First-principles data

1. fluorite-type CoSi2 (Fm-3m), +1.5% biaxial strain in the (001) plane: PET-OMAD-S (machine-learned potential) volume 12.7 Å³ per atom [observed: unstrained CoSi2 (Fm-3m): volume = 12.87 Å³/atom (diffraction)]
2. Pb2TiRuO6 (P4/mmm): PBE volume 12.5 Å³ per atom